DFT results

crystal & symmetry & case & method & remark & result & experiment \\
\hline
monoclinic InGaO₃ & C2/m, monoclinic & at 8 GPa & PET-OMAD-S (machine-learned potential) & - & volume per atom 11 Å³ per atom & InGaO3 (P63/mmc) at ambient pressure: volume = 11.42 Å³/atom (diffraction) \\
hexagonal ordered Ru₂Ge₀.₅Si₀.₅ & P-6m2, hexagonal & - & PBE & - & total magnetic moment per atom 0.3 μB per atom & - \\
Zr2Nb6C3N5 & P3m1 & +1.5% biaxial strain in the (0001) plane & PBE & - & out-of-plane strain ε_⊥ for the (0001) orientation -1.087 % & - \\
monoclinic Sn₃S₂Se & C2/m, monoclinic & uniaxially strained by +2% along [001] & rev-vdW-DF2 & - & first-shell Se bond distance (max.) 3.036 Å; average transverse strain -0.609 % & - \\
monoclinic InSbTe₃ & Cm, monoclinic & at 1 GPa & vdW-DF-cx & - & N(E) within ~0.2 eV of E_F 0.292 states/eV per atom & - \\
rhombohedral Sn₃O & R-3c, rhombohedral & - & PBE & - & volume per atom 23 Å³ per atom & - \\
CoNiSi & F-43m & - & PBEsol & - & N(E) within ~0.2 eV of E_F 1.462 states/eV per atom; mean magnitude of the group velocity on the Fermi surface 2.077 10⁵ m/s; electron spin polarization in an energy window around E_F -59.47 %; maximum site-projected spin moment 0.973 μ_B & - \\
rhombohedral Al₃InZn₂O₈ & R-3m, rhombohedral & at 4 GPa & HSE06 & - & calculated electronic band gap 4.7 eV & - \\
Al2AsP & P-4m2 & +3% uniaxial strain along [001], other dimensions held & LDA & - & frequency of the lowest Γ-point optical mode (negative values denote imaginary frequencies) 121.0 cm⁻¹; mean clamped-ion dielectric constant 9.073 & - \\
tetragonal tin(IV) oxide (SnO₂) & P4₂/nmc, tetragonal & - & PBE & - & electron effective mass 0.14 m_e & SnO2 (P42/mnm): electron mass = 0.3 m_e (density-of-states) \\
tetragonal SnPbO₂ & P4/nmm, tetragonal & (001) biaxial strain, ε_∥ = +1.6%, ε_⊥ = 0 & PBE+D3(BJ) & - & frequency of the lowest Γ-point optical mode (negative values denote imaginary frequencies) 33.84 cm⁻¹ & - \\
trigonal SnTaSe₄ & P-3m1, trigonal & - & PBE+D3(BJ) & - & volume per atom 23 Å³ per atom & - \\
trigonal Ga₃PAs₂ & P3m1, trigonal & - & GLLB-SC & - & electron effective mass 0.09 m_e & - \\
orthorhombic AuPd₂ & Cmcm, orthorhombic & at 2 GPa & PET-OMat-S (machine-learned potential) & - & volume per atom 16 Å³ per atom & - \\
hexagonal PdCo & P-6m2, hexagonal & uniaxially strained by -0.75% along [0001] & MACE-MPA-0 (machine-learned potential) & - & frequency of the lowest Γ-point optical mode (negative values denote imaginary frequencies) 128.6 cm⁻¹ & - \\
rhombohedral HfSiC₂ & R3m, rhombohedral & (0001) in-plane biaxial strain of +2.25% & PBE & - & volume per atom 14 Å³ per atom & - \\
trigonal WPtS₂Te₂ & P3m1, trigonal & - & SevenNet-0 (machine-learned potential) & doubtful: it includes the strain energy of another functional's geometry & enthalpy of formation -0.4 eV/atom & - \\
germanium (Ge) & - & - & GFN1-xTB (tight binding) & - & volume per atom 24 Å³ per atom & volume = 22.64 Å³/atom (298 K, diffraction) \\
trigonal TiZrS₂Se₂ & P3m1, trigonal & - & LDA & - & frequency of the lowest Γ-point optical mode (negative values denote imaginary frequencies) 31.24 cm⁻¹ & - \\
trigonal Ca₂PCl & P3m1, trigonal & - & HSE06@PBE & - & calculated electronic band gap 2.7 eV & - \\
Mo3ReS8 & Imm2 & -1% biaxial strain in the (010) plane & r²SCAN+D3(BJ) & - & N(E) within ~0.4 eV of E_F 0.237 states/eV per atom; E_strain 2.679 meV atom⁻¹; ⟨σ_∥⟩ (tension positive) -2.335 GPa & - \\
cubic aluminum trichloride (AlCl₃) & Pm-3m, cubic & - & r2SCAN & - & volume per atom 25 Å³ per atom & AlCl3 (C2/m): volume = 22.09 Å³/atom (diffraction) \\
orthorhombic VTiSi₄ & Amm2, orthorhombic & - & PBE & - & volume per atom 14 Å³ per atom & - \\
Nb3ReS8 & R3m & - & LDA & - & bulk modulus K 66 GPa & - \\